Calculated properties

## SnSi2 (space group No. 70)
PET-OMat-S (machine-learned potential) results
mean atomic volume: 25.1 A^3/atom

## ReFeTh2B8 (space group No. 38)
optB86b-vdW results
density of states N(E) averaged over approximately E_F ± 0.4 eV: 0.363 states/eV per atom
spin polarization near the Fermi level: -4.80 %
largest atomic spin magnetic moment: 1.491 μB

## CdScMgSr, (110) film, around 8 angstroms thick, outermost strontium swapped out for calcium
LDA results
mean nearest-neighbour (NN) spacing: 2.986 Å
z_max − z_min of the atomic positions: 5.609 Å
substituent–host nearest-neighbor distance in the film: 3.270 Å

## brannerite-type V2CdO6 (space group No. 12), (010) surface plane, t_film = 3.5 Å
PBE results
CBM depth below vacuum: 5.14 eV

## BiTeI (space group P63mc), sheet, 1 layer
r2SCAN+D3(BJ) results
remark: doubtful
ionization energy: 5.81 eV

## ZnMgSe2 (space group No. 156), neutral Mg self-interstitial (Mg_i), simulation box of 36 atoms
LDA results
calculated largest energy gap near the Fermi level: 1.220 eV
calculated HOMO-LUMO energy gap ΔE_HL: 0.000 eV

## tuite (Ca3P2O8), neutral Ca vacancy (VCa) (10-fold site), 52-atom supercell, referenced to the pure elements
PBEsol results
formation energy E_f: 9.17 eV

## TaAlO4 (space group No. 60), neutral O vacancy (VO) (next to 2 Al and 1 Ta), 48-atom supercell, referenced to the pure elements
r2SCAN results
formation energy E_f: 7.25 eV

## rutile SnO2 (space group P42/mnm), (100) surface, 12.0 Å film
PW91 results
ionization energy: 7.76 eV
measured: SnO2 (P42/mnm): ionisation energy 8.6 eV

## IrMn3 (space group No. 194)
PBE results
density of states N(E) averaged over approximately E_F ± 0.2 eV: 1.075 states/eV per atom

## GaScY2N4 (space group No. 160)
PBEsol results
mean atomic volume: 12.3 A^3/atom

## Li3PSe3S (space group No. 8)
PBE+D4 results
calculated band-gap energy: 1.93 eV

## ScAlN2 (space group P4/mmm), (110) surface, 6.4 Å film
HSEsol results
ionization energy: 4.29 eV

## GaAlAsBi (space group No. 160), (11-20) surface plane, t_film = 4.3 Å
PBE results
CBM depth below vacuum: 3.61 eV

## half-Heusler NiScSb, neutral Sc self-interstitial (Sc_i), 24-atom supercell, referenced to the pure elements
LDA results
remark: doubtful: it includes the strain energy of another functional's geometry
formation energy E_f: 1.68 eV

## Ga3AlBAs5 (space group No. 160)
PBE results
remark: doubtful: the k-mesh, or the interpolation on it, may be too coarse
a: 4.006 Å
cell length c: 47.66 Å

## ScSnSe2I (space group I-4m2), (100) surface, 4.5 Å film
PBE results
mean nearest-neighbour (NN) spacing: 2.636 Å
z_max − z_min of the slab's atomic positions: 3.610 Å
min. internuclear distance: 2.542 Å

## SiGe2N4 (space group No. 11), Al substituting for Si (AlSi), site fraction 1/4
PBE+D3 results
remark: doubtful: the moment doesn't fit the electron count, so bands are partly filled on this k-mesh
total spin magnetic moment of the cell: 0.778 μB
largest atomic spin magnetic moment: 0.194 μB

## Al2CuAg2 (space group No. 71), (001) surface plane, t_film = 13.6 Å
PBE results
mean nearest-neighbour (NN) spacing: 2.671 Å
z_max − z_min of the slab's atomic positions: 12.04 Å
min. internuclear distance: 2.626 Å

## AgTlSe (space group Pnma), (010) surface, 7.0 Å film
HSE06@PBE results
ionization energy: 5.29 eV

## InAu (space group No. 123), (110) surface plane, t_film = 13.4 Å
PBE results
work function Φ: 4.30 eV

## Fe3NiO4 (space group Pm-3m)
revTPSS results
density of states N(E) averaged over approximately E_F ± 0.4 eV: 0.725 states/eV per atom
spin polarization near the Fermi level: -95.70 %
largest atomic spin magnetic moment: 3.686 μB

## rock-salt SrSe (space group Fm-3m), (110) surface, 6.6 Å film
PBEsol results
CBM depth below vacuum: 2.65 eV
measured: SrSe (Fm-3m): electron affinity 1.77 eV (temperature dependence of conductivity and thermionic emission)

## SnGe4SeTe4 (space group No. 8), neutral Ge vacancy (VGe) (site 4 of 4), 30-atom supercell, referenced to the pure elements
PBEsol results
remark: doubtful: it includes the strain energy of another functional's geometry
formation energy E_f: 1.03 eV

## TiCl3, Pb substituting for Ti (PbTi) in a sheet, dopant: Pb, 12.5%
PBE results
z_max − z_min of the atomic positions: 2.950 Å
average distance from the dopant site to its 6 nearest neighbors: 2.833 Å
change in the in-plane area per atom: 6.775 %

## Mg2SnSiN4 (space group I-4), (100) surface, 4.7 Å film
PBEsol results
mean nearest-neighbour (NN) spacing: 1.898 Å
z_max − z_min of the slab's atomic positions: 2.517 Å
min. internuclear distance: 1.749 Å

## Mg2YbSb2 (space group No. 164)
PBEsol results
a: 4.623 Å
cell length c: 7.412 Å
mass density: 5.630 g/cm^3
mean nearest-neighbour (NN) spacing: 2.910 Å
min. internuclear distance: 2.837 Å
measured: a = 4.65, c = 7.54 Å (X-ray diffraction)

## rocksalt SnTe, neutral Cu at an interstitial site (Cu_i), simulation box of 32 atoms
optB88-vdW results
calculated HOMO-LUMO energy gap ΔE_HL: 0.000 eV

## Nb3Ti2HfC5N (space group No. 8)
PBEsol results
mass density: 8.051 g/cm^3
mean nearest-neighbour (NN) spacing: 2.164 Å
a: 13.56 Å
lattice parameter b: 3.128 Å
cell length c: 6.265 Å
interaxial angle β in the conventional cell: 103.2 °

## MoWS3Te (space group No. 156), Bi substituting for S (BiS) (site 6 of 6), dopant: Bi, 16.7%
PBE+D3(BJ) results
a: 3.249 Å
cell length c: 25.98 Å
average distance from the dopant site to its 3 nearest neighbors: 2.939 Å
change in average atomic volume: 4.560 %

## BiNa3 (space group No. 225), (110) surface plane, t_film = 10.8 Å
HSE06 results
calculated lowest direct bandgap: 0.218 eV
measured: BiNa3 (P63/mmc): band gap 0.3 eV (film, 2 layers, 5 K, scanning tunnelling spectroscopy)

## GeSi5 (space group No. 44), Ga substituting for Si (GaSi) (next to 2 Ge and 2 Si), site fraction 1/25
PBE results
a: 3.897 Å
lattice parameter b: 11.69 Å
cell length c: 5.534 Å
average distance from the dopant site to its 4 nearest neighbors: 2.428 Å
change in average atomic volume: 0.472 %